DFT results

rhombohedral copper scandium oxide / mBJ / calculated electronic band gap: 2.37 eV [measured: optical gap = 3.88 eV (3-layer polytype, powder, UV-vis absorption spectra)]
hexagonal PuIr$_3$B$_2$ (space group P6/mmm) / MS-PBEl / calculated electronic band gap: 0.00 eV
Re2Ir3Zn (space group P4/mmm) / optB88-vdW / calculated electronic band gap: 0.00 eV
cubic WIrNi$_4$ (space group F$\bar{4}$3m), biaxially strained by -1.5% in the (001) plane / HSE06 hybrid DFT / calculated electronic band gap: 0.00 eV
Fe6SnGe (space group P4/mmm) / r2SCAN meta-GGA / calculated electronic band gap: 0.00 eV
NdPd2Pb2 intermetallic (space group No. 139) / HSE06 hybrid DFT (remark: not the ground state; doubtful: the cell isn't fully relaxed) / calculated electronic band gap: 0.00 eV
rhombohedral Pb$_2$ZnSnS$_4$ (space group R$\bar{3}$m), same cell size and shape as Pb$_2$CdSnS$_4$ / evGW@r2SCAN / calculated electronic band gap: 0.62 eV
orthorhombic Cs$_2$RbMnO$_4$ (space group Imm2), up-up-down spin configuration / HSE06 hybrid DFT (remark: doubtful: the run may have ended in a false, metastable or unconverged electronic or spin state) / calculated electronic band gap: 3.73 eV
Sr2AuSn (space group Amm2), on the lattice of Sr2AuAl / r2SCAN+SOC / calculated electronic band gap: 0.00 eV
rhombohedral ScRhH$_6$ (space group R$\bar{3}$m), same cell size and shape as YRhH$_6$ / HSE06 hybrid DFT / calculated electronic band gap: 1.08 eV
trigonal Ba$_3$Mn$_2$FeO$_9$ (space group P3m1), biaxially strained by +1.5% in the (0001) plane / HSE06 hybrid DFT / calculated electronic band gap: 0.00 eV
monoclinic Cu$_4$AlInS$_6$ (space group Cm), uniaxial strain ∥ [001]: -1% / HSE06 hybrid DFT / calculated electronic band gap: 0.00 eV
monoclinic Ge$_4$SeTe$_3$ (space group Pm), uniaxial strain ∥ [100]: +1.6% / r2SCAN meta-GGA / calculated electronic band gap: 0.28 eV
rhombohedral In$_2$Al$_3$AsP$_4$ (space group R3m) / HISS / calculated electronic band gap: 1.71 eV
monoclinic Cr$_3$Hf$_2$Ta$_3$C$_8$ (space group P2/m), uniaxial strain ∥ [001]: +1.5% / PBEsol+DMFT / calculated electronic band gap: 0.00 eV
CuAgSbO3 (space group Pc), at 5 GPa / r2SCAN+D3(BJ) / calculated electronic band gap: 1.41 eV
cubic KBaHgBi (space group F$\bar{4}$3m) / TM / calculated electronic band gap: 0.71 eV
orthorhombic C$_2$HgN$_2$O$_2$ (space group Cmce), at a pressure of 3 GPa / HSE06+D3 / calculated electronic band gap: 4.93 eV [measured: C2HgN2O2 (Cmce) at ambient pressure: optical gap = 4.4 eV (optical measurement)]
monoclinic C$_5$H$_{11}$NO$_2$ (space group P2$_1$/c) / HSE06+D3(BJ) / calculated electronic band gap: 7.26 eV
cesium gold bromide (CsAuBr2) (space group No. 129) / HSE12s / calculated electronic band gap: 1.90 eV
trigonal Rb$_3$Cs$_3$Cd$_6$AsP$_5$ (space group P31m), uniaxial strain ∥ [1$\bar{1}$00]: -0.75% / revPBE0 / calculated electronic band gap: 1.52 eV
ordered Cd0.4Zn0.6Se0.2S0.2Te0.6 (space group Cm), Cm ordering, 67% unlike pairs / HSE06 hybrid DFT / calculated electronic band gap: 1.03 eV
trigonal In$_3$Ga$_2$BSb$_6$ (space group P3m1), biaxially strained by +1% in the (11$\bar{2}$0) plane / DFT (PBEsol) / calculated electronic band gap: 0.00 eV
tetragonal La$_2$Ni$_2$SnSiN$_2$ (space group P4mm) / HSE06 hybrid DFT / calculated electronic band gap: 0.00 eV
rorisite (CaFCl), biaxially strained by +1.2% in the (001) plane / TPSS / calculated electronic band gap: 5.98 eV
monoclinic Mg$_4$ZnSeTe$_4$ (space group Cm), biaxially strained by +2.25% in the (001) plane / HSE06 hybrid DFT / calculated electronic band gap: 2.76 eV
tetragonal Pb$_2$SnSTe$_2$ (space group I4/mmm) / HSE06 hybrid DFT / calculated electronic band gap: 0.58 eV
BeBr2 (space group Ibam) / r2SCAN+D3(BJ) / calculated electronic band gap: 5.95 eV
orthorhombic TiAg$_6$Al$_5$ (space group Cmmm), same cell size and shape as TiRu$_6$Al$_5$ / optPBE-vdW / calculated electronic band gap: 0.00 eV
orthorhombic C$_2$N$_2$Te$_2$ (space group P2$_1$2$_1$2$_1$), at a pressure of 1 GPa / GLLB-SC / calculated electronic band gap: 3.35 eV
trigonal Cr$_2$PdTe$_6$ (space group P$\bar{3}$1m), at a pressure of 2 GPa / r2SCAN meta-GGA / calculated electronic band gap: 0.00 eV
monoclinic BaGd$_2$Se$_3$ (space group C2/m), biaxially strained by +1.6% in the (100) plane, cell otherwise fixed / DFT (PBEsol) / calculated electronic band gap: 0.00 eV